{"compound": "SrSn₅", "space_group": "P6/mmm, #191", "system": "in the unit cell of SrIn₅", "method": "r2SCAN", "computed bandgap [eV]": 0.00}
{"compound": "Cd₄HgSeTe₄", "space_group": "I4̄, #82", "method": "HSE06", "a-axis length [Å]": 10.24, "lattice parameter c [Å]": 6.480, "crystal density [g/cm^3]": 6.058, "mean nearest-neighbor separation [Å]": 2.757}
{"compound": "Ag₃Sb", "space_group": "Pmmn, #59", "system": "biaxially strained by +0.75% in the (010) plane", "method": "r2SCAN", "a-axis length [Å]": 4.921, "lattice parameter b [Å]": 5.939, "lattice parameter c [Å]": 5.363, "crystal density [g/cm^3]": 9.435, "mean nearest-neighbor separation [Å]": 2.956, "shortest Ag–neighbor distance in the first coordination shell [Å]": 2.947, "measured": "Ag3Sb (Pmmn): a = 4.85, b = 5.99, c = 5.24 Å (diffraction, on the paper's own axes); unstrained Ag3Sb (dyscrasite): density 9.74 g/cm³"}
{"compound": "Cu₂Al", "space_group": "Fm3̄m, #225", "system": "in the unit cell of Au₂Al", "method": "optB88-vdW", "electronic density of states near the Fermi level (within about 0.2 eV) [states/eV per atom]": 0.461, "avg. Fermi velocity vF [10⁵ m/s]": 9.782}
{"compound": "LaAg₄In₂", "space_group": "I4/mmm, #139", "method": "vdW-DF2", "ΔEf [eV atom⁻¹]": -0.17}
{"compound": "Y2S3", "space_group": "Fddd", "system": "on the lattice of Sc2S3", "method": "r2SCAN", "remark": "without LO-TO splitting", "highest optical phonon frequency at Γ [cm^-1]": 410}
{"compound": "FePd", "space_group": "I41/amd", "system": "+1% biaxial strain in the (001) plane, other dimensions held", "method": "HSE06", "electronic density of states near the Fermi level (within about 0.2 eV) [states/eV per atom]": 0.621, "spin polarization around the Fermi energy [%]": -62.63, "maximum local spin moment [μB]": 3.530, "strain energy per atom [meV/atom]": 2.626, "average in-plane normal stress (+ tensile, − compressive) [GPa]": 3.123, "measured": "unstrained FePd (CuAuI type, P4/mmm): ordered moment 2.85 μB (for Fe)"}
{"compound": "NiAuPb2", "space_group": "P-3m1", "system": "-3.6% biaxial strain in the (10-10) plane", "method": "PBEsol", "frequency of the lowest Γ-point optical mode (negative values denote imaginary frequencies) [cm^-1]": 71.45}
{"compound": "Ag₂Ga₃", "space_group": "P3̄m1, #164", "method": "HSE06", "computed bandgap [eV]": 0.00}
{"compound": "GeCSi₆", "space_group": "Pm, #6", "method": "r2SCAN", "crystal density [g/cm^3]": 2.976, "mean nearest-neighbor separation [Å]": 2.152, "a-axis length [Å]": 6.069, "lattice parameter b [Å]": 3.639, "lattice parameter c [Å]": 6.396, "conventional unit-cell parameter β [degrees]": 90.46}
{"compound": "Ca₂GeSe₄", "space_group": "Ama2, #40", "method": "r2SCAN", "εs": 13.3}
{"compound": "CsKTe", "space_group": "R-3m", "method": "LDA", "stiffness matrix element C33 [GPa]": 22.77, "stiffness matrix element C44 [GPa]": 5.43, "Poisson's ratio (Voigt–Reuss–Hill average)": 0.338, "polycrystalline longitudinal sound velocity [km s⁻¹]": 2.452, "polycrystalline shear wave velocity [km s⁻¹]": 1.215, "Debye temperature (elastic) [K]": 111.5}
{"compound": "Hg₃ZnSTe₃", "space_group": "R3m, #160", "system": "under biaxial strain of +2.4% in the (112̄0) plane, other dimensions fixed", "method": "PBEsol", "frequency of the lowest Γ-point optical mode (negative values denote imaginary frequencies) [cm^-1]": 16.60}
{"compound": "VMn3", "space_group": "Pm-3m", "method": "SevenNet-0 (machine-learned potential)", "remark": "without LO-TO splitting", "highest optical phonon frequency at Γ [cm^-1]": 255}
{"compound": "GeSnSTe", "space_group": "C2/m", "method": "PBEsol", "remark": "without LO-TO splitting", "highest optical phonon frequency at Γ [cm^-1]": 188}
{"compound": "HfTa₃C₄", "space_group": "Pm3̄m, #221", "method": "PBEsol", "electronic density of states near the Fermi level (within about 0.2 eV) [states/eV per atom]": 0.279}
{"compound": "MnZn₄", "space_group": "Im3̄m, #229", "method": "r2SCAN", "remark": "not the ground state", "V/N [Å3/atom]": 18.8}
{"compound": "H2Sb2ZrO6", "space_group": "P-3m1", "method": "rVV10", "remark": "doubtful: it relaxed to a cell whose proportions differ from the given one's by over 8%", "orientationally averaged effective hole mass (harmonic average) [m_0]": 2.374}
{"compound": "TiTa₂Mn₃", "space_group": "P4/mmm, #123", "method": "PET-OMat-S (machine-learned potential)", "polycrystalline shear modulus in the Voigt-Reuss-Hill approximation [GPa]": 87.64, "E_VRH [GPa]": 230.2, "stiffness matrix element C11 [GPa]": 383.4, "stiffness matrix element C12 [GPa]": 118.9, "stiffness matrix element C13 [GPa]": 115.8, "stiffness matrix element C33 [GPa]": 381.3}
{"compound": "V₃Ge", "space_group": "P4/mmm, #123", "method": "r2SCAN", "a-axis length [Å]": 3.986, "lattice parameter c [Å]": 3.353, "crystal density [g/cm^3]": 7.028, "mean nearest-neighbor separation [Å]": 2.604}
{"compound": "TiTaNbIr", "space_group": "F4̄3m, #216", "system": "under biaxial strain of -1.5% in the (001) plane, other dimensions fixed", "method": "PET-MAD-S 1.6 (machine-learned potential)", "frequency of the lowest Γ-point optical mode (negative values denote imaginary frequencies) [cm^-1]": 137.1}
{"compound": "IrW₃O₈", "space_group": "Immm, #71", "method": "TM", "remark": "doubtful: the cell and its end members may not have kept one structure", "E_mix (ref. IrO₂ and WO₂, both P42/mnm) [meV/atom]": 15.73}
{"compound": "TaW₂C₂", "space_group": "Immm, #71", "method": "r2SCAN", "crystal density [g/cm^3]": 15.84, "mean nearest-neighbor separation [Å]": 2.129, "a-axis length [Å]": 3.022, "lattice parameter b [Å]": 4.343, "lattice parameter c [Å]": 9.147, "average distance from the Ta site to its 4 nearest neighbors [Å]": 2.171}
{"compound": "Sc₆WO₁₂", "space_group": "R3̄, #148", "system": "+5.4% shear deformation between [11̄00] and [0001]", "method": "r2SCAN", "frequency of the lowest Γ-point optical mode (negative values denote imaginary frequencies) [cm^-1]": 126.2}
{"compound": "AgGaP₂Se₂S₄", "space_group": "P1, #1", "method": "PET-OMat-S+D3(BJ) (machine-learned potential)", "ΔEf [eV atom⁻¹]": -0.34}
{"compound": "Zn4TeS3", "space_group": "Pm", "method": "OFR2", "orientationally averaged effective hole mass (harmonic average) [m_0]": 0.350}
{"compound": "Nb₂Ru₂CN₂", "space_group": "Imm2, #44", "method": "HSE03", "V/N [Å3/atom]": 11.1}
{"compound": "La₃InS₆", "space_group": "R3, #146", "method": "r2SCAN", "computed bandgap [eV]": 2.34}
{"compound": "Pb₃P₄", "space_group": "P4̄3m, #215", "method": "PBEsol", "frequency of the lowest Γ-point optical mode (negative values denote imaginary frequencies) [cm^-1]": 50.06}
{"compound": "AgIn2AsS2", "space_group": "I-4m2", "method": "PBEsol", "remark": "without LO-TO splitting", "highest optical phonon frequency at Γ [cm^-1]": 290}
{"compound": "calcium pyrotantalate (Ca₂Ta₂O₇)", "space_group": "C2/m, #12", "method": "r2SCAN", "remark": "doubtful: two programs disagree under PBEsol", "computed bandgap [eV]": 5.14}
{"compound": "RuAsP", "space_group": "Pmn21", "system": "+2% biaxial strain in the (001) plane", "method": "PBEsol on HSE06 bands + SOC", "electron mobility averaged over all directions at 300 K [cm2/V·s]": 100.2, "300 K electron mobility averaged within the strain plane [cm2/V·s]": 124.7, "electron mobility μe normal to the strain plane at 300 K [cm2/V·s]": 51.03}